First-principles data

Q: What does PBE+U give for orthorhombic CaPbV2O6 in Amm2?
A: The highest spin magnetic moment among all atomic sites is 1.010 μB.

Q: What does r²SCAN give for monoclinic In2Ti3VO9 in C2/m?
A: The highest spin magnetic moment among all atomic sites is 1.000 μB.

Q: What does r²SCAN give for monoclinic Li2MnO2F in Cc ((001)-plane biaxial strain: -2%)?
A: The highest spin magnetic moment among all atomic sites is 3.318 μB.

Task: estimate the WC result for tetragonal La2CoCuSb4 in P-4m2 ((001)-plane biaxial strain: +0.75%) (remark: doubtful).
Answer: highest spin magnetic moment among all atomic sites 0.850 μB

Task: estimate the r²SCAN result for trigonal AgMnFeF6 in P321.
Answer: highest spin magnetic moment among all atomic sites 4.580 μB

Q: What does r²SCAN give for Na2Co2Si2O7 in Ama2?
A: The highest spin magnetic moment among all atomic sites is 2.640 μB.

Task: estimate the rSCAN result for cubic K2NaCrF6 in Fm-3m.
Answer: highest spin magnetic moment among all atomic sites 2.821 μB

Task: estimate the r2SCAN+rVV10 result for tetragonal cobaltous fluoride in P4_2/mnm ((001)-plane biaxial strain: -0.8%).
Answer: highest spin magnetic moment among all atomic sites 2.603 μB, strain energy per atom 0.707 meV/atom and average in-plane stress (σxx + σyy)/2 (tensile > 0) -1.262 GPa
In the lab, unstrained CoF2 (rutile, P42/mnm) shows an ordered moment of 2.57 μB (powder, for Co, neutron diffraction).

Q: What does GGA-PBE give for orthorhombic HfNbTi2O8 in C222?
A: The highest spin magnetic moment among all atomic sites is 0.334 μB.

Q: What does PBE+U give for Sr4NiV2O10 in I4/mmm?
A: The highest spin magnetic moment among all atomic sites is 1.590 μB.

Task: estimate the r²SCAN result for orthorhombic Hf2ZrVO8 in Cmmm ((001)-plane biaxial strain: -1.2%).
Answer: highest spin magnetic moment among all atomic sites 0.993 μB, strain energy per atom 4.337 meV/atom and average in-plane stress (σxx + σyy)/2 (tensile > 0) -4.661 GPa

Q: What does GGA-PBEsol give for perovskite potassium trifluoronickelate?
A: The highest spin magnetic moment among all atomic sites is 1.539 μB.
When it is measured, the ordered moment is 1.9 μB (perovskite, for Ni, neutron diffraction).

Q: What does HSE give for CuInCr2Se6 in R3?
A: The highest spin magnetic moment among all atomic sites is 3.123 μB.

Task: estimate the GGA-PBE result for hexagonal CaFeP in P-6m2.
Answer: highest spin magnetic moment among all atomic sites 1.750 μB

Task: estimate the GGA-PBE result for Lu3Co6Si2 in Im-3m.
Answer: highest spin magnetic moment among all atomic sites 0.750 μB

Q: What does PBE+U give for BiCrVO6 in P42nm?
A: The highest spin magnetic moment among all atomic sites is 2.890 μB.

Task: estimate the vdW-DF result for triclinic sodium manganese(III) oxide in P-1 (uniaxial strain ∥ [001]: +0.5%).
Answer: highest spin magnetic moment among all atomic sites 3.461 μB
Experimentally, unstrained NaMnO2 (P-1) has an ordered moment of 2.92 μB (for Mn, neutron powder diffraction).

Q: What does HSEsol give for orthorhombic NbMoO5 in Amm2 (at a pressure of 6 GPa)?
A: The highest spin magnetic moment among all atomic sites is 0.366 μB.

Q: What does PBE+U give for Cu2CoO3 in P21/m?
A: The highest spin magnetic moment among all atomic sites is 2.680 μB.

Q: What does SCAN give for hexagonal manganese monotelluride in P6_3/mmc?
A: The highest spin magnetic moment among all atomic sites is 4.085 μB.
As measured, it has an ordered moment of 4.62 μB (for Mn, at 2 K, by neutron diffraction, on a single crystal).

Task: estimate the GGA-PBEsol result for Cd3CuSn2O8 in Pm.
Answer: highest spin magnetic moment among all atomic sites 0.549 μB, DOS near EF (about ±0.4 eV) 0.090 states/eV per atom and spin polarization ratio near the Fermi energy -26.31 %

Task: estimate the r²SCAN result for orthorhombic CdVO3 in Cmcm (initial space group Cmcm).
Answer: highest spin magnetic moment among all atomic sites 1.021 μB

Q: What does r²SCAN give for CsNiSnF7 in Cmcm?
A: The highest spin magnetic moment among all atomic sites is 1.790 μB.

Q: What does r²SCAN give for RbBaFeO3 in Cmce?
A: The highest spin magnetic moment among all atomic sites is 3.840 μB.